DFT results

We ran r2SCAN+rVV10 on Ge16In15RhTe48 (P312, No. 149) and found that its compression modulus is 27 GPa.
When telluronevskite (Bi3Se2Te) (P-3m1, No. 164) is calculated with r2SCAN+D4, the compression modulus is 32 GPa.
We ran DFT-r2SCAN on AgNbO3 (silver niobate) (C2/m, No. 12) and found that its compression modulus is 66 GPa.
We ran DFT-r2SCAN on Ba5Ga4Se10 (C2) and found that its compression modulus is 30 GPa.
We ran DFT-r2SCAN on ZrNb3N6 (P21/m) and found that its compression modulus is 270 GPa.
When O6Rb2TeTi (R3, No. 146) is calculated with DFT-r2SCAN, the compression modulus is 70 GPa.
When γ-lithium boron nitride is calculated with DFT-r2SCAN, the compression modulus is 74 GPa.
When Lu2O3 (lutetia) (Ia-3, No. 206) is calculated with r2SCAN+rVV10, the compression modulus is 167 GPa. Experimentally, it has a bulk modulus of 139 GPa (293 K).
We ran DFT-r2SCAN on BaSn3O4 (R-3m) and found that its compression modulus is 19 GPa.
We ran r2SCAN+rVV10 on NSc2Ti (Immm, No. 71) and found that its compression modulus is 109 GPa.
We ran DFT-r2SCAN on Al3Ti2Zn (Cmmm, No. 65) and found that its compression modulus is 117 GPa.
When Al2CaNi3 (Cmmm, No. 65) is calculated with DFT-r2SCAN, the compression modulus is 116 GPa.
We ran r2SCAN+rVV10 on GaNdSi (I4_1md, No. 109) and found that its compression modulus is 92 GPa.
When Mg3MoN4 (Pmn2_1, No. 31) is calculated with r2SCAN+rVV10, the compression modulus is 130 GPa.
When Al5W (P6_322, No. 182) is calculated with DFT-r2SCAN, the compression modulus is 140 GPa.
When TlBiS2 (thallium bismuth sulfide) (R-3m, No. 166) is calculated with DFT-r2SCAN, the compression modulus is 46 GPa. When it is measured, the bulk modulus is 37.6 GPa.